First-principles data

ordered PbS$_{0.5}$Se$_{0.5}$ (R$\bar{3}$m), +1% biaxial strain in the (0001) plane by HSE06@PBE → theoretical direct gap E$_g$,dir 0.619 eV; vs lab value: unstrained PbS0.5Se0.5 (alloy, Fm-3m): band gap 0.33 eV (300 K)
rutile niobium dioxide (P4$_2$/mnm) by GGA-PBE → DOS near E$_F$ (about ±0.2 eV) 0.502 states/eV per atom
Zr2Ti2Si3Ge (Pm), +2.4% biaxial strain in the (100) plane, other dimensions held by LDA → DOS near E$_F$ (about ±0.2 eV) 0.360 states/eV per atom, elastic strain energy 19.46 meV atom⁻¹, mean in-plane normal stress in the tension-positive convention 7.733 GPa
ordered Sn$_{0.5}$Ge$_{0.5}$Te (P4/mmm), -1% biaxial strain in the (100) plane by GGA-PBEsol → elastic strain energy 1.571 meV atom⁻¹, mean in-plane normal stress in the tension-positive convention -0.930 GPa
BiSbS$_2$ (P3m1) by PET-OMat-S+D3(BJ) (machine-learned potential) → C$_{44}$ 20.07 GPa
B20 cobalt monogermanide (P2$_1$3) by rev-vdW-DF2 → compression modulus 161 GPa
hcp elemental silver (P6$_3$/mmc), -1.5% biaxial strain in the (11-20) plane by SCC-DFTB (tight binding) → cell volume per atom 19 Å3/atom; vs lab value: unstrained Ag (P63/mmc): volume 17.81 Å³/atom (diffraction)
MoZrN$_2$ (P$\bar{3}$m1) by GGA-PBE → lattice parameter a 2.968 Å, unit-cell parameter c 5.846 Å, mass density 8.013 g/cm^3, average nearest-neighbor distance ⟨d$_{NN}$⟩ 2.227 Å, distance from molybdenum to the closest atom in its first coordination shell 2.201 Å, longest center-to-vertex distance in the Mo coordination polyhedron 2.201 Å
ordered Cd$_{0.4}$Zn$_{0.6}$S$_{0.6}$Se$_{0.4}$ (R3m), +3% uniaxial strain along [0001] by r²SCANh → theoretical band gap E$_g$ 2.1 eV
cesium sodium yttrium chloride (Cs$_2$NaYCl$_6$) (P4/mmm), P4/mmm order with 67% unlike pairs by r²SCAN → mass density 3.150 g/cm^3, average nearest-neighbor distance ⟨d$_{NN}$⟩ 2.861 Å
BiAsSe$_2$Te (R3m) by PBE+D3(BJ) → C$_{13}$ 27.77 GPa, C$_{33}$ 51.16 GPa, C$_{44}$ 35.54 GPa, ν (Hill average) 0.238
MoLiCsSe$_4$ (F$\bar{4}$3m) by RPBE → theoretical direct gap E$_g$,dir 1.323 eV
Zn$_3$SeTe$_2$ (Cmc2$_1$) by Stillinger-Weber (force field) → lowest optical-branch frequency at the BZ center (negative for an imaginary mode) 56.58 cm-1
anatase titania (I4$_1$/amd), at 4 GPa by GGA-PBEsol → total (electronic + ionic) dielectric constant 44; vs lab value: TiO2 (anatase, I41/amd) at ambient pressure: static permittivity 31 (298 K, at 1 MHz)
Si2Ge2SSe7 (Cm) by rev-vdW-DF2 → mean distance d$_{avg}$ of the 6 nearest atoms from the Si site 2.475 Å
B2 RuNb by GGA-PBEsol (remark: doubtful: the cell is unstable against strain in DFT) → C$_{11}$ 161.2 GPa, C$_{12}$ 304.4 GPa, C$_{44}$ 79.22 GPa
HfTi2MoSi4 (Pmm2) by MACE-MPA-0 (machine-learned potential) → formation energy -0.4 eV per atom
ordered Ga$_{0.75}$In$_{0.25}$Sb (R3m) by LDA → cell volume per atom 29 Å3/atom
Pd3Rh3SbBi5 (Cm), +2.4% uniaxial strain along [010] by GGA-PBE → cell volume per atom 22 Å3/atom
TiCuAl2 (R3m) by EAM (force field) → cell volume per atom 16 Å3/atom
NbW2C2N (P3m1) by WC (remark: doubtful: it includes the strain energy of another functional's geometry) → formation energy -0.6 eV per atom
ordered AlP$_{0.2}$As$_{0.4}$Sb$_{0.4}$ (Cm), +1.2% uniaxial strain along [001] by GGA-PBE → theoretical direct gap E$_g$,dir 1.128 eV
TiW$_3$S$_3$Se$_5$ (P3m1) by PBE+D3(BJ) → mass density 7.886 g/cm^3, average nearest-neighbor distance ⟨d$_{NN}$⟩ 2.473 Å, lattice parameter a 3.265 Å, unit-cell parameter c 24.86 Å, mean distance d$_{avg}$ of the 6 nearest atoms from the Ti site 2.466 Å
Sn$_6$SSe$_3$Te$_2$ (C2/m), +2.4% biaxial strain in the (001) plane, other dimensions held by GGA-PBEsol → elastic strain energy 11.44 meV atom⁻¹, mean in-plane normal stress in the tension-positive convention 2.644 GPa